{"formula": "TiOCl", "sg": "Pmmn", "xc": "LAK", "spin moment of Ti [μB]": 0.67}
{"formula": "F2Pb", "sg": "Fm-3m, cubic", "xc": "RPBE", "TO phonon at Γ [cm⁻¹]": 68.6, "measured": "zone-centre TO phonon 102 cm⁻¹ (fluorite, 298 K)"}
{"formula": "Heusler AlCo2Ti", "sg": "Fm-3m, cubic", "xc": "rVV10", "volume [Å³ per atom]": 12.5}
{"formula": "cubic O3SrTi", "xc": "revPBE", "remark": "the highest polar mode's", "TO phonon at Γ [cm⁻¹]": 495}
{"formula": "Ge3Lu5", "sg": "P63/mcm, hexagonal", "xc": "OFR2", "volume [Å³ per atom]": 22.3}
{"formula": "BaV6O11", "sg": "P63/mmc", "xc": "r2SCAN+rVV10", "cohesive energy [eV per atom]": 6.35}
{"formula": "Pb", "sg": "Fm-3m, cubic", "xc": "PBE+D3", "elastic constant C33 [GPa]": 53.8, "elastic constant C44 [GPa]": 20.3, "elastic constant C66 [GPa]": 20.3, "measured": "C44 14.4 GPa (single crystal, 293 K, adiabatic, vibrating rod resonance)"}
{"formula": "rutile O2Ti", "xc": "AM05", "volume [Å³ per atom]": 10.3, "measured": "volume 10.41 Å³/atom (diffraction)"}
{"formula": "O'3-NaNiO2", "sg": "C2/m, monoclinic", "xc": "PBE+U", "remark": "in its own antiferromagnetic order", "net moment [μB per atom]": 0.00}
{"formula": "gamma-Ge3N4", "sg": "Fd-3m", "xc": "revPBE+D3", "calculated least direct gap [eV]": 2.25}
{"formula": "wurtzite OZn", "xc": "PBE0", "electronic permittivity": 3.72, "measured": "electronic permittivity 3.75 (wurtzite)"}
{"formula": "alpha-SeSn", "xc": "revPBE, Reuss's bound, as under hydrostatic pressure", "bulk modulus [GPa]": 12, "measured": "bulk modulus 39.8 GPa (GeS-type orthorhombic (Phase I), powder, 300 K, EOS fit to synchrotron XRD P-V data)"}
{"formula": "perovskite KMgF3", "sg": "Pm-3m", "xc": "revPBE", "bulk modulus [GPa]": 58, "measured": "bulk modulus 75 GPa (cubic perovskite, adiabatic)"}
{"formula": "chalcopyrite CuGaSe2", "sg": "I-42d", "case": "on the r2SCAN structure", "xc": "LC-ωPBE", "calculated band gap [eV]": 5.81, "measured": "band gap 1.68 eV (chalcopyrite, 300 K)"}
{"formula": "rock-salt NTi", "sg": "Fm-3m, cubic", "xc": "rVV10", "remark": "without LO-TO splitting", "top optical phonon [cm⁻¹]": 496}
{"formula": "P2Se5", "sg": "P21/c, monoclinic", "case": "on the r2SCAN+rVV10 structure", "xc": "mTASK", "calculated least direct gap [eV]": 1.95}
{"formula": "Ce3Ga3Ge2O10S3", "sg": "P-62c", "xc": "vdW-DF-cx", "net moment [μB per atom]": 0.14}
{"formula": "Ag2BaS4Sn", "sg": "I222, orthorhombic", "case": "on the r2SCAN structure", "xc": "CAM-B3LYP", "calculated band gap [eV]": 4.00, "measured": "band gap 1.77 eV (orthorhombic, single crystal)"}
{"formula": "PtSe2", "sg": "P-3m1", "xc": "PBE", "remark": "it relaxed far from the starting structure; without LO-TO splitting", "top optical phonon [cm⁻¹]": 222}
{"formula": "pyrochlore O7Ti2Y2", "xc": "RPBE", "elastic constant C33 [GPa]": 316, "elastic constant C44 [GPa]": 84.7, "elastic constant C66 [GPa]": 84.7, "measured": "C44 97.2 GPa (at room temperature, by resonant ultrasound spectroscopy, on a single crystal)"}
{"formula": "wolframite NiO4W", "xc": "PBEsol", "calculated band gap [eV]": 0.93, "measured": "band gap 2.97 eV (wolframite)"}
{"formula": "P2Pd3S8", "sg": "P-3m1, trigonal", "case": "on the r2SCAN+rVV10 structure", "xc": "G0W0@PBE", "calculated band gap [eV]": 2.46, "measured": "optical gap 2.0 eV (roughly, at 300 K, from a Tauc plot of transmittance, on an exfoliated single crystal)"}
{"formula": "Ta4AlC3", "sg": "P63/mmc", "xc": "PBEsol, harmonic, on the crystal relaxed again in that", "remark": "without LO-TO splitting", "top optical phonon [cm⁻¹]": 726, "measured": "highest zone-centre phonon 685 cm⁻¹ (α, highest Raman-active mode, E1g, Raman spectroscopy)"}
{"formula": "hexagonal GaN", "case": "on the r2SCAN structure", "xc": "DD-r2SCANH with spin-orbit coupling", "calculated band gap [eV]": 3.68, "measured": "band gap 3.39 eV (2H, 300 K)"}
{"formula": "Cs4GeP4Se12", "sg": "Pca21, orthorhombic", "case": "on the r2SCAN+rVV10 structure", "xc": "G0W0@r2SCAN", "calculated least direct gap [eV]": 2.72}
{"formula": "BH4Na", "sg": "P42/nmc, tetragonal", "xc": "r2SCAN+D3", "volume [Å³ per atom]": 8.6}
{"formula": "NaFeO2", "sg": "Pna21", "xc": "HSE06+D3", "calculated least direct gap [eV]": 4.70}
{"formula": "auricupride (AuCu3)", "xc": "r2SCAN+rVV10", "elastic constant C33 [GPa]": 213, "elastic constant C44 [GPa]": 80.0, "elastic constant C66 [GPa]": 80.0, "measured": "C44 66.3 GPa (single crystal)"}
{"formula": "CaO4W", "sg": "I41/a, tetragonal", "xc": "PBEsol", "volume [Å³ per atom]": 12.8, "measured": "volume 13.03 Å³/atom (diffraction)"}
{"formula": "L12 CrPt3", "xc": "LAK", "energy of formation [eV per atom]": -0.29}
{"formula": "antifluorite Mg2Si", "case": "on the r2SCAN structure", "xc": "r2SCAN with independent particles and HSE06's gap, at long wavelengths", "refractive index": 3.63, "birefringence": 0.000, "measured": "refractive index 4 (at 550 nm, approximate value)"}
{"formula": "CsCl-type CoHf", "xc": "BLYP", "lattice constant a [Å]": 3.202, "measured": "a = 3.165 Å (primitive cubic, powder, mechanically alloyed)"}